Within DFT-PBEsol, KLaTi2O6 (potassium lanthanum titanium oxide) [Amm2] ([100] axis strained by +2%, remaining dimensions unchanged) is found to have a calculated Eg^dir of 2.071 eV.
Experiment gives unstrained NiBr2 (CdCl2 type, R-3m) a = 3.708 Å. Experiment gives unstrained NiBr2 (trigonal, R-3m) a density of 5.098 g/cm³. Within PBE+D3(BJ), nickel dibromide [R-3m] (+2.4% biaxial strain parallel to (0001)) is found to have an a-axis length of 3.726 angstrom, a lattice constant c of 17.86 angstrom, a calculated density of 5.068 g cm⁻³, an average nearest-neighbor distance of 2.552 angstrom, a shortest Ni–neighbor distance in the first coordination shell of 2.552 angstrom and a longest Ni bond length in the first coordination shell of 2.552 angstrom.
Within DFT-PBE, NaTl-type LiIn (in the unit cell of LiCd) is found to have a DOS within ~0.2 eV of EF of 0.175 states/eV per atom and a Fermi-surface average of vF of 6.069 10⁵ m/s.
La2CoCuSb4 [P-4m2] was studied in DFT-PBEsol, where its average volume per atom equals 24 Å3/atom.
Measurements on unstrained Si3N4 (β (hP14), P63/m) find a = 7.608, c = 2.911 Å. Measurements on unstrained Si3N4 (β, hexagonal, P63/m) find a density of 3.19 g/cm³ (theoretical density). Within DFT-PBEsol, β-silicon nitride (uniaxial strain ε = +3.6% along [11-20]) is found to have a lattice constant c of 2.900 angstrom, a calculated density of 3.126 g cm⁻³, an average nearest-neighbor distance of 1.742 angstrom, a shortest N–neighbor distance in the first coordination shell of 1.736 angstrom, a longest N bond length in the first coordination shell of 1.763 angstrom and a ⟨ε⊥⟩ of -0.968 %.
In the lab, CsGeI3 (R3m) shows a band gap of 1.63 eV. Within DFT-PBE, CsGeI3 [R3m] is found to have a calculated Eg^dir of 0.424 eV.
Sr2H2ClBr [P4mm] was studied in DFT-PBEsol, where its electron band mass equals 0.52 m₀.
MoAsI [P-6m2] was studied in optB88-vdW (remark: doubtful: it includes the strain energy of another functional's geometry), where its E_f equals 0.0 eV/atom.